Formula  Space group  Case  Method  Result  experimental value
CuLa₂RbTeSe₂S  #63  element: Cu  a learned potential, harmonic, on a structure that the potential relaxed and DFT didn't  minimum optical mode frequency at Γ from a machine-learning force field (MLFF, imaginary modes negative) 35 cm-1; maximum phonon frequency at Γ from a machine-learned interatomic potential (no NAC) 321 cm-1; MLIP-predicted frequency of the softest cell-doubling mode (negative for an unstable mode) 22 cm-1; most negative phonon frequency (MLIP, 0 if no imaginary modes) 0 cm-1; upper limit of the phonon spectrum predicted by an ML potential 327 cm-1; mean phonon frequency ⟨ω⟩ (MLIP) 121 cm-1  -
TeSeO₄  #4  -  a learned potential, harmonic, on a structure that the potential relaxed and DFT didn't  minimum optical mode frequency at Γ from a machine-learning force field (MLFF, imaginary modes negative) 49 cm-1; maximum phonon frequency at Γ from a machine-learned interatomic potential (no NAC) 958 cm-1; MLIP-predicted frequency of the softest cell-doubling mode (negative for an unstable mode) 19 cm-1; upper limit of the phonon spectrum predicted by an ML potential 1326 cm-1  -
NaPtP  P213  element: P  a learned potential, harmonic, on a structure that the potential relaxed and DFT didn't  minimum optical mode frequency at Γ from a machine-learning force field (MLFF, imaginary modes negative) 59 cm-1; maximum phonon frequency at Γ from a machine-learned interatomic potential (no NAC) 429 cm-1; MLIP-predicted frequency of the softest cell-doubling mode (negative for an unstable mode) 39 cm-1; most negative phonon frequency (MLIP, 0 if no imaginary modes) 0 cm-1; upper limit of the phonon spectrum predicted by an ML potential 436 cm-1; mean phonon frequency ⟨ω⟩ (MLIP) 185 cm-1  -
WTiLi₂O₆  #146  -  a learned potential, harmonic, on a structure that the potential relaxed and DFT didn't  minimum optical mode frequency at Γ from a machine-learning force field (MLFF, imaginary modes negative) 153 cm-1; maximum phonon frequency at Γ from a machine-learned interatomic potential (no NAC) 933 cm-1; MLIP-predicted frequency of the softest cell-doubling mode (negative for an unstable mode) 98 cm-1; most negative phonon frequency (MLIP, 0 if no imaginary modes) 0 cm-1; upper limit of the phonon spectrum predicted by an ML potential 956 cm-1; mean phonon frequency ⟨ω⟩ (MLIP) 397 cm-1  -
Sr₄GeW₂O₁₂  #148  -  a learned potential, harmonic, on a structure that the potential relaxed and DFT didn't  minimum optical mode frequency at Γ from a machine-learning force field (MLFF, imaginary modes negative) 87 cm-1; maximum phonon frequency at Γ from a machine-learned interatomic potential (no NAC) 905 cm-1; MLIP-predicted frequency of the softest cell-doubling mode (negative for an unstable mode) 49 cm-1; most negative phonon frequency (MLIP, 0 if no imaginary modes) 0 cm-1; upper limit of the phonon spectrum predicted by an ML potential 909 cm-1; mean phonon frequency ⟨ω⟩ (MLIP) 344 cm-1  -
AlMg₂LiNa₄F₁₂  #146  -  a learned potential, harmonic, on a structure that the potential relaxed and DFT didn't  minimum optical mode frequency at Γ from a machine-learning force field (MLFF, imaginary modes negative) 71 cm-1; maximum phonon frequency at Γ from a machine-learned interatomic potential (no NAC) 659 cm-1; MLIP-predicted frequency of the softest cell-doubling mode (negative for an unstable mode) 52 cm-1; most negative phonon frequency (MLIP, 0 if no imaginary modes) 0 cm-1; upper limit of the phonon spectrum predicted by an ML potential 689 cm-1; mean phonon frequency ⟨ω⟩ (MLIP) 296 cm-1  -
NaHS (sodium sulfhydrate)  #129  -  a learned potential, harmonic, on a structure that the potential relaxed and DFT didn't  minimum optical mode frequency at Γ from a machine-learning force field (MLFF, imaginary modes negative) 70 cm-1; maximum phonon frequency at Γ from a machine-learned interatomic potential (no NAC) 2701 cm-1; MLIP-predicted frequency of the softest cell-doubling mode (negative for an unstable mode) 27 cm-1; most negative phonon frequency (MLIP, 0 if no imaginary modes) -24 cm-1; upper limit of the phonon spectrum predicted by an ML potential 2714 cm-1  -
KRuHgAs  P4/nmm  -  a learned potential, harmonic, on a structure that the potential relaxed and DFT didn't  minimum optical mode frequency at Γ from a machine-learning force field (MLFF, imaginary modes negative) -13 cm-1; maximum phonon frequency at Γ from a machine-learned interatomic potential (no NAC) 272 cm-1; MLIP-predicted frequency of the softest cell-doubling mode (negative for an unstable mode) -13 cm-1; most negative phonon frequency (MLIP, 0 if no imaginary modes) -13 cm-1; upper limit of the phonon spectrum predicted by an ML potential 280 cm-1  -
Sn₂Ta₆B  #189  element: Sn  a learned potential, harmonic, on a structure that the potential relaxed and DFT didn't  minimum optical mode frequency at Γ from a machine-learning force field (MLFF, imaginary modes negative) 75 cm-1; maximum phonon frequency at Γ from a machine-learned interatomic potential (no NAC) 594 cm-1; MLIP-predicted frequency of the softest cell-doubling mode (negative for an unstable mode) 43 cm-1; most negative phonon frequency (MLIP, 0 if no imaginary modes) 0 cm-1; upper limit of the phonon spectrum predicted by an ML potential 622 cm-1; mean phonon frequency ⟨ω⟩ (MLIP) 182 cm-1  -
BiHgY  #129  -  a learned potential, harmonic, on a structure that the potential relaxed and DFT didn't  minimum optical mode frequency at Γ from a machine-learning force field (MLFF, imaginary modes negative) 32 cm-1; maximum phonon frequency at Γ from a machine-learned interatomic potential (no NAC) 155 cm-1; MLIP-predicted frequency of the softest cell-doubling mode (negative for an unstable mode) 11 cm-1; most negative phonon frequency (MLIP, 0 if no imaginary modes) 0 cm-1; upper limit of the phonon spectrum predicted by an ML potential 162 cm-1; mean phonon frequency ⟨ω⟩ (MLIP) 81 cm-1  -
Th₂ZnMgN₄  #26  -  PET-MAD, harmonic (on a structure that the potential relaxed and DFT didn't)  minimum optical mode frequency at Γ from a machine-learning force field (MLFF, imaginary modes negative) 49 cm-1; maximum phonon frequency at Γ from a machine-learned interatomic potential (no NAC) 611 cm-1; MLIP-predicted frequency of the softest cell-doubling mode (negative for an unstable mode) 33 cm-1; most negative phonon frequency (MLIP, 0 if no imaginary modes) 0 cm-1; upper limit of the phonon spectrum predicted by an ML potential 611 cm-1; mean phonon frequency ⟨ω⟩ (MLIP) 284 cm-1  -
AgReO₄ (silver(I) perrhenate)  #141  -  a learned potential, harmonic, on a structure that the potential relaxed and DFT didn't  minimum optical mode frequency at Γ from a machine-learning force field (MLFF, imaginary modes negative) -55 cm-1; maximum phonon frequency at Γ from a machine-learned interatomic potential (no NAC) 995 cm-1; MLIP-predicted frequency of the softest cell-doubling mode (negative for an unstable mode) -24 cm-1; most negative phonon frequency (MLIP, 0 if no imaginary modes) -55 cm-1; upper limit of the phonon spectrum predicted by an ML potential 995 cm-1  AgReO4 (I41/a): highest zone-centre phonon = 943 cm⁻¹ (powder, Raman)
Sr₃AsI₃  #221  element: Sr  a learned potential, harmonic, on a structure that the potential relaxed and DFT didn't  minimum optical mode frequency at Γ from a machine-learning force field (MLFF, imaginary modes negative) 8 cm-1; maximum phonon frequency at Γ from a machine-learned interatomic potential (no NAC) 144 cm-1; MLIP-predicted frequency of the softest cell-doubling mode (negative for an unstable mode) -17 cm-1; most negative phonon frequency (MLIP, 0 if no imaginary modes) -17 cm-1; upper limit of the phonon spectrum predicted by an ML potential 176 cm-1  -
ZrHf₄H₅  #119  element: H  a learned potential, harmonic, on a structure that the potential relaxed and DFT didn't  minimum optical mode frequency at Γ from a machine-learning force field (MLFF, imaginary modes negative) 63 cm-1; maximum phonon frequency at Γ from a machine-learned interatomic potential (no NAC) 1374 cm-1; MLIP-predicted frequency of the softest cell-doubling mode (negative for an unstable mode) 34 cm-1; most negative phonon frequency (MLIP, 0 if no imaginary modes) 0 cm-1; upper limit of the phonon spectrum predicted by an ML potential 1389 cm-1; mean phonon frequency ⟨ω⟩ (MLIP) 701 cm-1  -
CsCu6P2  P4/mmm  -  a learned potential, harmonic, on a structure that the potential relaxed and DFT didn't  minimum optical mode frequency at Γ from a machine-learning force field (MLFF, imaginary modes negative) -12 cm-1; maximum phonon frequency at Γ from a machine-learned interatomic potential (no NAC) 362 cm-1; MLIP-predicted frequency of the softest cell-doubling mode (negative for an unstable mode) -11 cm-1; most negative phonon frequency (MLIP, 0 if no imaginary modes) -12 cm-1; upper limit of the phonon spectrum predicted by an ML potential 362 cm-1  -
Li₃Ge  #225  -  PET-MAD, harmonic, on a structure that the potential relaxed and DFT didn't  minimum optical mode frequency at Γ from a machine-learning force field (MLFF, imaginary modes negative) 224 cm-1; maximum phonon frequency at Γ from a machine-learned interatomic potential (no NAC) 393 cm-1; MLIP-predicted frequency of the softest cell-doubling mode (negative for an unstable mode) 93 cm-1; most negative phonon frequency (MLIP, 0 if no imaginary modes) 0 cm-1; upper limit of the phonon spectrum predicted by an ML potential 434 cm-1; mean phonon frequency ⟨ω⟩ (MLIP) 267 cm-1  -
Ni₃Ti₃Sb₄  #220  element: Sb  a learned potential, harmonic, on a structure that the potential relaxed and DFT didn't  minimum optical mode frequency at Γ from a machine-learning force field (MLFF, imaginary modes negative) 85 cm-1; maximum phonon frequency at Γ from a machine-learned interatomic potential (no NAC) 310 cm-1; MLIP-predicted frequency of the softest cell-doubling mode (negative for an unstable mode) 56 cm-1; most negative phonon frequency (MLIP, 0 if no imaginary modes) 0 cm-1; upper limit of the phonon spectrum predicted by an ML potential 310 cm-1; mean phonon frequency ⟨ω⟩ (MLIP) 169 cm-1  -
Tb3CuGeO7  P63  -  a learned potential, harmonic, on a structure that the potential relaxed and DFT didn't  minimum optical mode frequency at Γ from a machine-learning force field (MLFF, imaginary modes negative) 66 cm-1; maximum phonon frequency at Γ from a machine-learned interatomic potential (no NAC) 786 cm-1; MLIP-predicted frequency of the softest cell-doubling mode (negative for an unstable mode) 57 cm-1; most negative phonon frequency (MLIP, 0 if no imaginary modes) 0 cm-1; upper limit of the phonon spectrum predicted by an ML potential 809 cm-1; mean phonon frequency ⟨ω⟩ (MLIP) 323 cm-1  -
SrTl₃Cl₅  #8  -  PET-MAD, harmonic (on a structure that the potential relaxed and DFT didn't)  minimum optical mode frequency at Γ from a machine-learning force field (MLFF, imaginary modes negative) 21 cm-1; maximum phonon frequency at Γ from a machine-learned interatomic potential (no NAC) 184 cm-1; MLIP-predicted frequency of the softest cell-doubling mode (negative for an unstable mode) -5 cm-1; upper limit of the phonon spectrum predicted by an ML potential 197 cm-1  -
GaZrHf  #194  -  a learned potential, harmonic, on a structure that the potential relaxed and DFT didn't  minimum optical mode frequency at Γ from a machine-learning force field (MLFF, imaginary modes negative) 96 cm-1; maximum phonon frequency at Γ from a machine-learned interatomic potential (no NAC) 221 cm-1; MLIP-predicted frequency of the softest cell-doubling mode (negative for an unstable mode) 64 cm-1; most negative phonon frequency (MLIP, 0 if no imaginary modes) 0 cm-1; upper limit of the phonon spectrum predicted by an ML potential 228 cm-1; mean phonon frequency ⟨ω⟩ (MLIP) 139 cm-1  -
MgBeSi  P63/mmc  element: Mg  a learned potential, harmonic, on a structure that the potential relaxed and DFT didn't  minimum optical mode frequency at Γ from a machine-learning force field (MLFF, imaginary modes negative) 142 cm-1; maximum phonon frequency at Γ from a machine-learned interatomic potential (no NAC) 594 cm-1; MLIP-predicted frequency of the softest cell-doubling mode (negative for an unstable mode) 78 cm-1; most negative phonon frequency (MLIP, 0 if no imaginary modes) 0 cm-1; upper limit of the phonon spectrum predicted by an ML potential 611 cm-1; mean phonon frequency ⟨ω⟩ (MLIP) 297 cm-1  -
Ir₂SnAsSe₂  #6  element: Sn  a learned potential, harmonic, on a structure that the potential relaxed and DFT didn't  minimum optical mode frequency at Γ from a machine-learning force field (MLFF, imaginary modes negative) 101 cm-1; maximum phonon frequency at Γ from a machine-learned interatomic potential (no NAC) 283 cm-1; MLIP-predicted frequency of the softest cell-doubling mode (negative for an unstable mode) -106 cm-1; most negative phonon frequency (MLIP, 0 if no imaginary modes) -106 cm-1; upper limit of the phonon spectrum predicted by an ML potential 286 cm-1  -
Tl₂WO₄ (thallous tungstate)  #164  -  a learned potential, harmonic, on a structure that the potential relaxed and DFT didn't  minimum optical mode frequency at Γ from a machine-learning force field (MLFF, imaginary modes negative) -41 cm-1; maximum phonon frequency at Γ from a machine-learned interatomic potential (no NAC) 939 cm-1; MLIP-predicted frequency of the softest cell-doubling mode (negative for an unstable mode) -38 cm-1; upper limit of the phonon spectrum predicted by an ML potential 942 cm-1  -
Sn₃InBa  #107  -  a learned potential, harmonic, on a structure that the potential relaxed and DFT didn't  minimum optical mode frequency at Γ from a machine-learning force field (MLFF, imaginary modes negative) 45 cm-1; maximum phonon frequency at Γ from a machine-learned interatomic potential (no NAC) 166 cm-1; MLIP-predicted frequency of the softest cell-doubling mode (negative for an unstable mode) 22 cm-1; most negative phonon frequency (MLIP, 0 if no imaginary modes) 0 cm-1; upper limit of the phonon spectrum predicted by an ML potential 171 cm-1; mean phonon frequency ⟨ω⟩ (MLIP) 87 cm-1  -